DFT (PBEsol) predicts that a neutral Hᵢ center in titanium hafnium niobium carbide TiHf₂NbC₄ (#10) (32 atoms per supercell) has a density of states within about 0.4 eV of the Fermi level of 0.258 states/eV per atom.

MS-PBEl predicts that Sb substituting for Ir in IrSn (P-3m1) (1 in 18) (remark: doubtful: it includes the strain energy of another functional's geometry) has a substitution energy of 1.25 eV.

r2SCAN+D4 gives Sr substituting for K in K2B2S7 (P-1) (1 in 8) (remark: doubtful: it includes the strain energy of another functional's geometry) a substitution energy of -0.73 eV.

hybrid DFT (HSE06) predicts that the rubidium tungsten chloride RbWCl₆ (#166) has a density of states within about 0.2 eV of the Fermi level of 0.614 states/eV per atom.

SCAN gives hexagonal zinc metatitanate a theoretical widest gap near the Fermi level of 3.458 eV and a theoretical gap between filled and empty levels of 3.458 eV. Measurements on it find a band gap of 3.1 eV.

DFT (PBEsol) predicts that a neutral Sb interstitial in In3GaSb4 (C2) (24-atom cell) (remark: doubtful: a label or description may not fit the structure that was computed) has a density of states within about 0.4 eV of the Fermi level of 0.419 states/eV per atom.

rVV10 gives the (101) surface of NbIr4Al5 (P4/mmm) (8.7 Å film) a density of states within about 0.2 eV of the Fermi level of 0.431 states/eV per atom.

r2SCAN+rVV10 predicts that an Y_{Nb} center in D022 NbPd₃ (#139) (site fraction 1/9) has a substitution energy of -1.44 eV.

AM05 gives a Ni_{Al} center (6-fold site) in sillimanite (Al₂SiO₅) (#62) (site fraction 1/8) a theoretical widest gap near the Fermi level of 3.293 eV and a theoretical gap between filled and empty levels of 0.393 eV. As measured, undoped Al2SiO5 (Pnma) has a band gap of 9.1 eV (single crystal, XPS valence edge plus core-level electron energy loss onset).

DFT (r2SCAN) gives Hf substituting for Sc in Mg7Sc (Fm-3m) (1 in 8) a density of states within about 0.4 eV of the Fermi level of 0.680 states/eV per atom.

r2SCAN+SOC gives a neutral V_{Hf} center in Hf₂NbAl intermetallic (#123) (relative to the pure elements, supercell of 32 atoms) (remark: doubtful: it includes the strain energy of another functional's geometry) a formation energy of 2.66 eV.

hybrid DFT (HSE06) predicts that a N_{O} center (site 2 of 4) in TeSO₄ (#9) (site fraction 1/16) has a theoretical widest gap near the Fermi level of 2.086 eV, a theoretical gap between filled and empty levels of 2.086 eV, a net spin moment of the cell of 1 μB and a largest spin moment on one atom of 0.177 μB.

SOGGA gives a neutral V_{I} center (site 2 of 2) in SnI₂O₆F₂ (#4) (relative to the pure elements, supercell of 44 atoms) (remark: doubtful: it includes the strain energy of another functional's geometry) a formation energy of 3.88 eV.

DFT (r2SCAN) predicts that the (10-11) surface of U2N3 (P-3m1) (8.3 Å film) has a work function of 3.41 eV.

SevenNet-0 (machine-learned potential) predicts that Bi substituting for Te (6-fold site) in AgTeO3 (P21/m) (1 in 8) has a substitution energy of 0.92 eV.

MS-B86bl predicts that a neutral H interstitial in BeZnTe2 (P-4m2) (32-atom cell) has a theoretical widest gap near the Fermi level of 0.516 eV and a theoretical gap between filled and empty levels of 0.516 eV.

DFT (PBEsol) predicts that a S_{O} center (site 1 of 2) in jimboite (Mn₃B₂O₆) (site fraction 1/24) (remark: not the ground state) has a net spin moment of the cell of 60 μB and a largest spin moment on one atom of 4.320 μB.

r2SCAN+SOC predicts that a sheet of W2S3Te (C2/m) (1 layer) (remark: doubtful) has an electron affinity of 4.38 eV.

DFT (r2SCAN) gives Cu substituting for Mg in Mg2YPt9 (P4/mmm) (1 in 4) a lattice constant a of 3.994 Å, a lattice constant c of 11.85 Å, a mean distance from the doped site to its 12 nearest neighbours of 2.761 Å and a change in volume per atom of -0.657 %.

DFT (PBEsol) gives V substituting for Cu in Cu2ZnSnSe4 (I-42m) (1 in 8) a substitution energy of 0.73 eV.

WC predicts that a Pd_{Mg} center in wolframite-type magnesium molybdate (site fraction 1/4) has a net spin moment of the cell of 2 μB and a largest spin moment on one atom of 1.129 μB.

DFT (r2SCAN) predicts that a (001) film of ScGe (about 10 Å thick, with Zr for the outermost Sc) has a theoretical band gap of 0.00 eV.

r2SCAN+SOC predicts that a (101̄0) slab of iron cobalt silicide FeCoSi (#189) (d_slab = 5.1 Å) has a density of states within about 0.2 eV of the Fermi level of 0.772 states/eV per atom, a largest spin moment on one atom of 2.783 μB and a largest orbital moment on one atom, in size of 0.049 μB.

DFT (LDA) predicts that a (010)-oriented film of ruthenium copper oxide RuCuO₄ (~9 Å slab cut parallel to the {100} planes of the tetragonal parent structure) has a work function of 6.57 eV.